First-principles data

Nowotny–Juza ZnLiP, -0.75% [111] uniaxial strain
functional: DFT (PBEsol)
lattice constant a: 5.675 Å
density: 3.754 g/cm³
mean distance to the nearest neighbour: 2.447 Å
shortest distance from Zn to its first shell of neighbours: 2.445 Å
longest distance from Zn to its first shell of neighbours: 2.462 Å
mean transverse strain: 0.133 %
measured: unstrained ZnLiP (F-43m): a = 5.765 Å

Ag2AlInTe4 [I-4]
functional: PET-OMAD-S (machine-learned potential)
energy of formation: -0.2 eV per atom

GaAg₂Sc [Fm-3m, #225]
functional: PET-OMAD-S (machine-learned potential)
volume: 17 Å³ per atom

alpha-CsCl [Pm-3m, #221], at p = 1.5 GPa
functional: DFT (PBEsol)
lattice constant a: 3.981 Å
density: 4.432 g/cm³
mean distance to the nearest neighbour: 3.447 Å
shortest distance from Cl to its first shell of neighbours: 3.447 Å
longest distance from Cl to its first shell of neighbours: 3.447 Å
change in volume: -6.526 %
measured: CsCl (CsCl structure, Pm-3m) at ambient pressure: density 3.988 g/cm³ (298 K, X-ray density, X-ray diffraction); CsCl (CsCl type, Pm-3m) at ambient pressure: a = 4.11 Å (298 K)